Computed values

compound & symmetry & case & method & remark & B0 [GPa] & experimental value \\
\hline
Cd2BeSe2Te & #156 & - & PBE & - & 48 & - \\
LiInHf2O6 & R3 & - & SevenNet-0 (machine-learned potential) & - & 107 & - \\
V2Hf3N5 & #71 & - & MACE-MPA-0 (machine-learned potential) & - & 226 & - \\
Sc3BN4 & #139 & - & PET-MAD-S 1.6 (machine-learned potential) & - & 191 & - \\
ordered Mg0.25Cd0.25Zn0.5O & #44 & - & MACE-MPA-0 (machine-learned potential) & doubtful: it relaxed to a cell whose proportions differ from the given one's by over 8% & 100 & - \\
Al2RhFe & #225 & - & PET-OMat-S (machine-learned potential) & - & 188 & - \\
Zn3SeTe2 & #156 & - & Stillinger-Weber (force field) & - & 67 & - \\
titanium carbide & #225 & same cell size and shape as VC & MACE-MPA-0 (machine-learned potential) & - & 425 & unstrained TiC (Fm-3m): bulk modulus 240.1 GPa \\
Pb3SnSe4 & Cmmm & - & GFN1-xTB (tight binding) & - & 99 & - \\
GaAl2LaO6 & #146 & - & PBEsol & - & 189 & - \\
SnBaS2 & #166 & same cell size and shape as PbSnS2 & PET-OMat-S (machine-learned potential) & - & 81 & - \\
FePd2Co & #8 & - & MACE-MPA-0 (machine-learned potential) & - & 158 & - \\
Ni3Zr & #221 & same cell size and shape as TiNi3 & SevenNet-l3i5 (machine-learned potential) & - & 318 & - \\
δ-WN & P-6m2 & - & PBE & - & 375 & bulk modulus 342 GPa (powder, hydrostatic volume compression) \\
NiPdPtFe & #25 & - & MACE-MPA-0 (machine-learned potential) & - & 200 & - \\
B2 CdSc & #221 & - & RPBE & - & 64 & - \\